C14H8N2O6U (P-1): theory against experiment

### Volume
| source | value | notes |
|---|---|---|
| r²SCAN+rVV10 | 10.77 Å³/atom | calculated |
| experiment | 11.43 Å³/atom | 293 K, diffraction |